{"formula": "X2-Sc₂SiO₅", "case": "neutral Heᵢ, 32-site supercell, all Δμ = 0 relative to the elemental phases", "xc": "PBEsol", "formation enthalpy [eV]": 0.71}
{"formula": "V2GaC", "sg": "R3m", "case": "(11-20) surface, 5.8 Å film", "xc": "MACE-MPA-0 (machine-learned potential)", "surface energy [J m-2]": 2.60}
{"formula": "Co2AlSi2", "sg": "P-3m1", "case": "Cu substituting for Al, 1 in 6", "xc": "PBEsol", "ΔE_sub [eV]": 1.29}
{"formula": "SrSiVBiO₈", "sg": "P3", "xc": "PBEsol", "remark": "doubtful", "hole effective mass m_h* harmonically averaged over directions [m₀]": 2.212}
{"formula": "L21 Co₂FeAl", "xc": "LDA", "electronic DOS in a window of about ±0.4 eV centered on the Fermi energy [states/eV per atom]": 0.681, "electron spin polarization in an energy window around E_F [%]": -33.56, "largest local spin magnetic moment μ_spin [μB]": 2.622, "measured": "CoFe0.5Al0.5 (Pm-3m): ordered moment 2.68 μB (film, 10 nm, for Fe, 300 K, XMCD sum rules)"}
{"formula": "ordered Hf₀.₇₅Ti₀.₂₅Bi", "sg": "Pmmn", "case": "neutral V_Hf (next to 5 Bi, 3 Hf and 1 Ti), 32 atoms/cell", "xc": "r²SCAN+D3(BJ)", "mean outward displacement of first-shell atoms from the defect site [Å]": -0.091, "max. displacement of host atoms [Å]": 0.339}
{"formula": "CaCu₂Si(112̄0) surface", "sg": "R3̄m", "case": "slab thickness = 8.1 Å", "xc": "MS0", "electronic DOS in a window of about ±0.2 eV centered on the Fermi energy [states/eV per atom]": 0.364}
{"formula": "Au2AgCuIn", "sg": "R3m", "xc": "r²SCAN+SOC", "calculated band-gap energy [eV]": 0.00}